Simulation summary

Task: estimate the r²SCAN result for trigonal LiScGaZr2N5 in P3m1, #156.
Answer: formation energy -1.51 eV per atom

Q: What does r2SCAN+rVV10 give for monoclinic GaSbTe3 in C2/m, #12 (no spin)?
A: The V/N is 33.9 A^3/atom.

Q: What does r2SCAN+rVV10 give for rhombohedral Li2Ca5As2S3 in R-3m, #166?
A: The total magnetic moment per atom is 0.00 μB/atom.

Task: estimate the r²SCAN result for monoclinic MnAl3Ge in Cm, #8.
Answer: total magnetic moment per atom 0.00 μB/atom

Task: estimate the HSE06 result for full-Heusler Fe2TiGe in Fm-3m.
Answer: computed direct gap Eg^dir 1.79 eV

Task: estimate the r2SCAN+rVV10 result for monoclinic MgGeBi2 in P2/m, #10.
Answer: theoretical density 7.57 g/cm³, energy above the convex hull of competing phases 154 meV per atom, atomization energy per atom 2.72 eV per atom and density of states at the Fermi level 0.17 per eV per atom

Q: What does r²SCAN give for α-Si3N4 in P31c, #159?
A: The formation energy is -1.28 eV per atom.
When it is measured, the formation enthalpy is -828.7 kJ/mol (powder, 298.15 K, fluorine combustion calorimetry).

Q: What does r²SCAN give for hexagonal InMo3N5 in P-62m, #189?
A: The V/N is 11.8 A^3/atom.

Q: What does r²SCAN give for rhombohedral Fe3CoSi4 in R3, #146?
A: The formation energy is -0.34 eV per atom.

Task: estimate the r²SCAN result for the (331) surface of NaBa2IrO6 in Fm-3m.
Answer: surface formation energy 0.79 J/m2

Q: What does r2SCAN+rVV10 give for tetragonal Ru3As2 in P-4m2, #115?
A: The formation energy is 0.05 eV per atom.

Task: estimate the r²SCAN result for orthorhombic MnFeP in Pnma.
Answer: formation energy -0.50 eV per atom

Task: estimate the r2SCAN+rVV10 result for tetragonal CaMg4Te5 in I4/mmm, #139.
Answer: formation energy -1.16 eV per atom

Q: What does r2SCAN+U+rVV10 give for tetragonal K4Mg2OsTaO6F6 in I4/mmm, #139?
A: The largest site-resolved magnetic moment is 1.28 μB, the μ_0M_s is 0.00 T and the energy by which FM order is favored over the best competing order is -112 meV per magnetic atom.

Q: What does r²SCAN give for Ni2GaAl3O8 in P4122?
A: The shear modulus of elasticity is 111 GPa and the modulus of elasticity in tension is 287 GPa.

Q: What does r²SCAN give for hexagonal WN2 in P-6m2, #187?
A: The V/N is 9.6 A^3/atom.
In experiments on WN2 (R-3m), the volume is 13.18 Å³/atom (diffraction).

Task: estimate the r2SCAN+D4 result for trigonal TeSe2 in P-3m1, #164.
Answer: V/N 27.7 A^3/atom

Q: What does r²SCAN give for the (20-21) surface plane of hexagonal ScNi5 in P6/mmm, #191?
A: The surface formation energy is 2.18 J/m2.

Task: estimate the r2SCAN+U result for monoclinic Zn2CoMnO4 in Pm, #6.
Answer: theoretical density 5.24 g/cm³ and energy above the convex hull of competing phases 18 meV per atom

Task: estimate the r²SCAN result for the (110) surface plane of tetragonal TeO2F2 in I41md, #109.
Answer: ionization potential (IP) 9.29 eV

Task: estimate the r²SCAN result for the (100) surface plane of orthorhombic Mn3Pb in Cmcm, #63.
Answer: E_vac − EF 3.92 eV

Q: What does r²SCAN give for trigonal Sr2GeO3 in P3, #143?
A: The formation energy is -2.55 eV per atom.

Task: estimate the r²SCAN result for ZnTa2O5 in P1.
Answer: computed Eg 0.00 eV

Task: estimate the r2SCAN+rVV10 result for tetragonal ZrSn2O4 in P4/nmm, #129.
Answer: theoretical density 6.51 g/cm³, energy above the convex hull of competing phases 66 meV per atom and atomization energy per atom 5.87 eV per atom